{"compound": "RbAu", "space_group": "No. 137", "method": "r²SCAN", "volume [Å³/atom]": 36.4, "expt.": "RbAu (Pm-3m): volume = 34.41 Å³/atom (293 K, diffraction)"}
{"compound": "Sr2Fe2O5", "space_group": "No. 47", "method": "r²SCAN", "volume [Å³/atom]": 12.7, "expt.": "Sr2Fe2O5 (Ima2): volume = 13.57 Å³/atom (diffraction)"}
{"compound": "Pb3GeO5", "space_group": "No. 4", "method": "GGA-PBE", "volume [Å³/atom]": 18.4, "expt.": "volume = 16.69 Å³/atom (diffraction)"}
{"compound": "ZrNiH", "space_group": "Cmcm", "method": "GGA-PBE", "volume [Å³/atom]": 11.6, "expt.": "volume = 11.76 Å³/atom (diffraction)"}
{"compound": "BaCuAs", "space_group": "No. 194", "method": "HSE", "volume [Å³/atom]": 25.4}
{"compound": "CsYbBr3", "space_group": "No. 221", "method": "r2SCAN+rVV10", "volume [Å³/atom]": 36.1}
{"compound": "SrBe2N2", "space_group": "I4/mcm", "system": "no spin", "method": "r²SCAN", "volume [Å³/atom]": 11.8, "expt.": "SrBe2N2 (I4/mcm): volume = 11.93 Å³/atom (diffraction)"}
{"compound": "ScPtCu", "space_group": "No. 63", "method": "GGA-PBEsol", "volume [Å³/atom]": 16.0}
{"compound": "wurtzite-stannite Cu2MgSiS4", "method": "r²SCAN", "volume [Å³/atom]": 18.6, "expt.": "volume = 18.83 Å³/atom (293 K, diffraction)"}
{"compound": "Ca2CdCl6", "space_group": "No. 15", "method": "r2SCAN+rVV10", "volume [Å³/atom]": 25.3}
{"compound": "Mn3PtB2", "space_group": "Amm2", "system": "no spin", "method": "r²SCAN", "volume [Å³/atom]": 10.1}
{"compound": "LaHfTaO6", "space_group": "No. 149", "method": "GGA-PBE", "volume [Å³/atom]": 14.6}